Simulation summary

r2SCAN+U predicts that Rb2MnV2O7 in P42/mnm, #136 has a density of 3.35 g/cm³ and an energy above competing phases of -13 meV/atom. r2SCAN+U gives ZnFe4GaO8 in R3m a volume of 11 Å³/atom. hybrid DFT (HSE06) gives bismuth oxyfluoride in I4122, #98 a volume of 37 Å³/atom. In experiments on BiOF (P4/nmm), the volume is 14.66 Å³/atom (diffraction). hybrid DFT (HSE06) gives KInTe2 in I4/mcm, #140 a computed band gap of 1.7 eV. hybrid DFT (HSE06) predicts that Cs2CaBr4 in I4/mmm, #139 has a computed band gap of 5.6 eV. r2SCAN+U gives Cs3VBr2Cl3 in Cmcm, #63 a computed band gap of 3.4 eV. DFT (r2SCAN) gives ZrFe4Zn4Al4 in I4/mmm a largest atomic moment of 2.36 μB, a magnetisation of 0.55 T, a size of the spin polarisation at Fermi level of 35 % and a lead of parallel spins over the best other order of 49 meV per magnetic atom. DFT (PBE) gives La4IrSbSe2 in I4/mmm, #139 a volume of 30 Å³/atom. r2SCANh gives BaHf(BO3)2 in R-3, #148 a computed least direct gap of 6.38 eV, a density of 5.55 g/cm³ and an energy above competing phases of -37 meV/atom. r2SCAN+U+rVV10 gives CsTi2ICl4 in C2/m a largest atomic moment of 1.50 μB, a magnetisation of 0.00 T and a lead of parallel spins over the best other order of -74.5 meV per magnetic atom. r2SCAN+D4 gives (C4H8O4)Cl2 in P-1 a formation energy of -0.7 eV/atom. derived from the RPA on formation and cohesion (on PBEsol's orbitals) gives ZrSb in P63/mmc a formation energy of a compound per Sb atom by the RPA of -1.55 eV. DFT (r2SCAN) predicts that Fe7Co7Si2 in P-43m has a magnetic moment of 1.9 μB/atom. DFT (PBEsol) predicts that Hg2O in P21/c has a volume of 19 Å³/atom. evGW0 predicts that La(SeO4)Br in C2/m, #12 has a computed band gap of 6.4 eV. DFT (PBE) gives Li3Pb in Fm-3m a magnetic moment of 0.0 μB/atom. DFT (r2SCAN) gives CsCd4As3 in P4/mmm a density of 5.97 g/cm³ and an energy above competing phases of -18 meV/atom. r2SCAN+rVV10 gives Ca5Ni13Ga2 in P-3m1, #164 a formation energy of -0.1 eV/atom. PET-OMat, harmonic, on a structure that the potential relaxed and DFT didn't gives LaAcFe2O6 in R-3, #148 a lowest optical phonon at Γ (negative if imaginary) by a learned potential of -42 cm⁻¹, a highest phonon at Γ without the LO shift by a learned potential of 672 cm⁻¹, a lowest phonon among the waves that double the cell (negative if imaginary) by a learned potential of 19 cm⁻¹, a most imaginary phonon (negative, or 0 if there is none) by a learned potential of -42 cm⁻¹ and a top of the phonon spectrum by a learned potential of 674 cm⁻¹. DFT (r2SCAN) predicts that MnPd3O8 in R-3m, #166 has a magnetic moment of 0.0 μB/atom. DFT (r2SCAN) gives KNaBe2F6 in P21 a density of 2.27 g/cm³ and a cohesive energy of 4.82 eV/atom. hybrid DFT (HSE06) predicts that gudmundite (FeSbS) has a computed least direct gap of 1.67 eV. DFT (r2SCAN) gives Hf2NiSiP in P63/mmc a volume of 16 Å³/atom. DFT (r2SCAN) gives calcium fluoride in P-62m, #189 (ISPIN = 1) a density of 3.57 g/cm³ and a cohesive energy of 5.48 eV/atom. As measured, CaF2 (Fm-3m) has a cohesive energy of 1548 kJ/mol, or 5.348 eV per atom (298 K, enthalpy of atomization at 25 C). As measured, CaF2 (fluorite, Fm-3m) has a density of 3.181 g/cm³ (293 K, X-ray density). r2SCAN+rVV10 gives K2AgVSe4 in Fddd (no spin) a volume of 28 Å³/atom. Experiment gives K2AgVSe4 (Fddd) a volume of 28.67 Å³/atom (diffraction). DFT (r2SCAN) gives lithium triborate in Cmc21, #36 a volume of 7 Å³/atom. Measurements on LiB3O5 (Pna21) find a volume of 8.90 Å³/atom (293 K, diffraction). DFT (r2SCAN) gives Sr3Nb2O8 in R-3m, #166 a magnetic moment of 0.0 μB/atom. r2SCAN+D4 gives tetrafluorophosphorane in Cmcm, #63 a volume of 12 Å³/atom. DFT (PBE) gives NaSb in P21/c a volume of 30 Å³/atom. Experiment gives it a volume of 29.80 Å³/atom (diffraction). DFT (r2SCAN) gives ZrIr4Be in P4/nmm, #129 a magnetic moment of 0.0 μB/atom. DFT (r2SCAN) gives RbAgO in I4/mmm, #139 a density of 4.75 g/cm³ and a cohesive energy of 3.01 eV/atom. r2SCAN+rVV10 predicts that SbTeBr in P3m1 has a density of 5.50 g/cm³, an energy above competing phases of -26 meV/atom and a cohesive energy of 2.65 eV/atom.